InIrTiMg (#216) by r2SCANh => calculated E_gap 1.45 eV
BaMgSi (P4/nmm) by r²SCAN => calculated E_gap 0.00 eV
Re4S5Se3 (#156), on the lattice of W4S5Se3 by HSE06+D3(BJ) => calculated E_gap 0.00 eV
BiCs2YSeS3 (#6) by PBEsol => calculated E_gap 1.82 eV
CuAgMg (#129) by HISS+SOC => calculated E_gap 0.00 eV
Pt3S4TeSe (Cm) by MS-B86bl => calculated E_gap 0.30 eV
MgAgAl4 (C2/m), +1.6% biaxial strain in the (001) plane by LDA => calculated E_gap 0.00 eV
YNiZn4 (R3m) by HSE06 => calculated E_gap 0.00 eV
GdFClI (#160) by HISS => calculated E_gap 4.01 eV
GaCuC4P4 (#215) by DD-r2SCANH => calculated E_gap 5.15 eV
4H-SnS2, -1% biaxial strain in the (0001) plane by HSE06+D3(BJ) => calculated E_gap 2.17 eV; vs experiment: unstrained SnS2 (4-layer polytype, P63mc): band gap = 2.22 eV (optical absorption)
TaLi3Se4 (#215) by r²SCAN => calculated E_gap 2.95 eV